Computed values

CsCl-type thallium(I) iodide | vdW-DF2 | unit cell dimension a 4.411 Å [observed: a = 4.198 Å (CsCl type)]
intermetallic GdRh₂ (Fd-3m) | vdW-DF2 | formation energy from the elements -0.8 eV atom⁻¹ [observed: formation enthalpy -196.2 kJ/mol (powder, direct synthesis calorimetry)]
intermetallic RhSn₂ (I4/mcm) | r2SCAN+rVV10 | unit cell dimension a 6.411 Å | c lattice constant 5.682 Å [observed: a = 6.41, c = 5.65 Å (CuAl2 type (C16))]
jadarite NaLiHSiB₃O₈ | PBE+D3 | cell volume per atom 10 Å3/atom [observed: volume 9.90 Å³/atom (298 K, diffraction)]
ilmenite FeTiO3 (R-3) | revPBE | formation energy from the elements -2.1 eV atom⁻¹ [observed: formation enthalpy -1231.3 kJ/mol (ilmenite, 298 K)]
chalcopyrite-type ZGP | HSE06 | calculated min. direct gap 2.08 eV [observed: smallest direct gap 2.37 eV (chalcopyrite, 300 K, A transition, pseudodirect material)]
lanthanum tritelluride (LaTe₃) (Cmcm) | PBE0 | formation energy from the elements -1.2 eV atom⁻¹
tantalum tetrachloride (TaCl₄) (C2/m) | revPBE+D3 | calculated bandgap 1.1 eV
B4 zinc(II) oxide | RPBE | formation energy from the elements -1.3 eV atom⁻¹ [observed: formation enthalpy -348.28 kJ/mol, or -1.8048 eV/atom (298.15 K)]
sodium cadmium tin sulfide (Na₂CdSnS₄) (C2) | r2SCAN | formation energy from the elements -1.0 eV atom⁻¹
barium manganese phosphide (BaMn₂P₂) (I4/mmm) | PBEsol | formation energy from the elements -0.8 eV atom⁻¹
CoPS3 (C2/m) | r2SCAN | longitudinal sound speed cl 4.09 km/s | S-wave velocity VS 2.39 km/s | Debye temperature 223 K
defect chalcopyrite zinc thiogallate (I-4) | MS2 | calculated bandgap 2.9 eV
manganese phosphorus triselenide (MnPSe₃) (R-3) | HSEsol | calculated min. direct gap 2.45 eV [observed: band gap 2.5 eV]
B2 thallium(I) bromide | r2SCAN+D3 | elastic stiffness c33 42.7 GPa | elastic stiffness c44 10.4 GPa | elastic stiffness c66 10.4 GPa [observed: C44 7.5 GPa (CsCl type)]
bismuth oxyselenide (Bi₂O₂Se) (I4/mmm) | vdW-DF2 | formation energy from the elements -1.1 eV atom⁻¹ [observed: formation enthalpy -437.7 kJ/mol, or -0.9072 eV/atom (298 K, temperature dependence of measured decomposition pressure)]
Cd1 Ge1 Li2 S4 (Pmn2₁) | HSE06 | calculated bandgap 3.5 eV [observed: band gap 3.15 eV]
titanium silicocarbide MAX phase | HSE06 | isotropic modulus of rigidity 159 GPa | isotropic Young's modulus 379 GPa | isotropic transverse contraction ratio 0.192 | elastic stiffness c11 409 GPa | elastic stiffness c12 98.5 GPa | elastic stiffness c13 108 GPa [observed: shear modulus 139 GPa, Young's modulus 325 GPa, Poisson's ratio 0.2 (298 K)]
BiCu3S3 (P212121) | AM05 | unit cell dimension a 6.571 Å | unit-cell edge length b 7.421 Å | c lattice constant 10.491 Å [observed: a = 6.716, b = 7.723, c = 10.395 Å (diffraction, on the paper's own axes)]
NaCl-type potassium iodide | r2SCANh | elastic stiffness c33 30.2 GPa | elastic stiffness c44 4.0 GPa | elastic stiffness c66 4.0 GPa [observed: C44 3.7 GPa (295 K)]
chalcopyrite cadmium germanium arsenide (I-42d) | RPBE | unit cell dimension a 6.124 Å | c lattice constant 11.593 Å [observed: a = 5.943 Å]
Cu2MnIn (Fm-3m) | AM05 | unit cell dimension a 6.090 Å [observed: a = 6.206 Å (L21, 298 K)]
CsSbS2 (P21/c), on the r2SCAN+rVV10 structure | HSE06 | calculated bandgap 2.6 eV
intermetallic LaIr₃ (R-3m) | HSE06+D3 | formation energy from the elements -0.6 eV atom⁻¹